DFT results

Calculations on a neutral C-site vacancy (V_C) (next to 3 Si) in Pt2Si3C3Sn2 (P3m1) (40-atom host supercell) with DFT (PBE) yield a density of states within about 0.4 eV of the Fermi energy of 0.308 states/eV per atom.

When Ni3TeO6 (R3) is measured, the ordered moment is 1.93 μB (for Ni, taken as equal on the three Ni sites, at 1.5 K, by neutron diffraction, on a powder). Calculations on nickel orthotellurate (R3) with DFT (PBEsol) yield a largest local spin magnetic moment μ_spin of 1.460 μ_B.

Calculations on Mo3Nb2HfN6 (P-62m) with PET-OMat-S (machine-learned potential) yield an atomic volume of 10.7 Å3/atom.

With DFT (PBEsol), we obtain for SbFeO3 (R3c) a largest local spin magnetic moment μ_spin of 3.625 μ_B.

With DFT (PBEsol), we obtain for Co2MoNb3 (Fmm2) a density of states within about 0.2 eV of the Fermi energy of 0.943 states/eV per atom.

With SevenNet-l3i5+D3(BJ) (machine-learned potential), we obtain for MgGaAlS4 (R3m) an E_f of -1.02 eV per atom.

With DFT (PBE), we obtain for a (110)-oriented Ni3Pd2 surface (I4/mmm) (d_slab = 7.6 Å) a density of states within about 0.2 eV of the Fermi energy of 1.722 states/eV per atom, a spin polarization ratio near the Fermi energy of -77.01 % and a largest local spin magnetic moment μ_spin of 0.838 μ_B.

Calculations on a two-dimensional crystal of ReMoS4 (Cc) (1L nanosheet) with rev-vdW-DF2 yield an E_f of -0.66 eV per atom.

With r²SCAN+D3(BJ), we obtain for a (11-20)-oriented GaInAs2 surface (P3m1) (d_slab = 4.2 Å) (remark: doubtful: it includes the strain energy of another functional's geometry) a surface energy of 0.55 J m-2.

With PET-MAD-S 1.6 (machine-learned potential), we obtain for the (11-20) surface of HfNbC2 (P-6m2) (4.8 Å film) a surface energy of 3.59 J m-2.

With DFT (PBEsol), we obtain for C substituting for As in Mg2AsH (P4/mmm) (1 in 8) a density of states within about 0.4 eV of the Fermi energy of 0.120 states/eV per atom.

Calculations on Al on the Ge site (Al_Ge) in Ni4GeSi3 (R3) (site fraction 1/4) with r2SCAN meta-GGA yield an energy of substitution of -1.72 eV.

With r2SCAN meta-GGA, we obtain for C substituting for N (next to 2 Hf and 4 Zr) in HfZrN2 (C2/m) (6.25% C) a density of states within about 0.4 eV of the Fermi energy of 0.300 states/eV per atom.

With DFT-LDA, we obtain for a two-dimensional crystal of Sn2PbBaF8 (C2/m) (1L nanosheet) an EA of 1.96 eV.

Calculations on a (100)-oriented Ni2GeSi surface (Pmn21) (d_slab = 6.8 Å) with RPBE (remark: doubtful: it includes the strain energy of another functional's geometry) yield a surface energy of 1.41 J m-2.

With r2SCAN meta-GGA, we obtain for a (001)-oriented α-magnesium hydride surface (d_slab = 9.0 Å) (remark: doubtful: it includes the strain energy of another functional's geometry) a surface energy of 0.80 J m-2.